First-principles data

LiAs3O8 (space group C2/m)
functional: vdW-DF3-opt1
remark: doubtful: it relaxed to a cell whose proportions differ from the given one's by over 8%
average volume per atom: 11.3 A^3/atom

ordered Mg0.5Cd0.25Zn0.25Se (space group Cm)
functional: BLYP+D3
average volume per atom: 26.2 A^3/atom

ScGaAl2N4 (space group Pm), -0.5% biaxial strain in the (100) plane
functional: DFT (r2SCAN)
average volume per atom: 11.5 A^3/atom

SnPbBe2SeTe3 (space group Pm)
functional: DFT (PBEsol)
average volume per atom: 26.8 A^3/atom

CsVTe3 (space group C2221)
functional: DFT (r2SCAN)
average volume per atom: 35.3 A^3/atom

Zr2TiS6 (space group C2/m)
functional: r²SCAN+rVV10
average volume per atom: 21.7 A^3/atom

CoNiW2Sb4 (space group P-3m1)
functional: hybrid DFT (HSE06)
average volume per atom: 18.1 A^3/atom

L10 AuCu (space group P4/mmm), uniaxial strain ε = -1% along [110]
functional: DFT (PBEsol)
average volume per atom: 14.2 A^3/atom
expt.: unstrained AuCu (P4/mmm): volume = 14.39 Å³/atom (diffraction)

Rb4H2O2BrCl (space group Pm)
functional: SevenNet-l3i5 (machine-learned potential)
average volume per atom: 27.0 A^3/atom

InHgBi2As2 (space group Pm)
functional: hybrid DFT (HSE06)
average volume per atom: 27.5 A^3/atom

MgNi2P2 (space group Fmmm)
functional: optB86b-vdW
average volume per atom: 13.3 A^3/atom

α-stannous selenide
functional: rVV10
average volume per atom: 28.9 A^3/atom
expt.: SnSe (Fm-3m): volume = 27.27 Å³/atom (diffraction)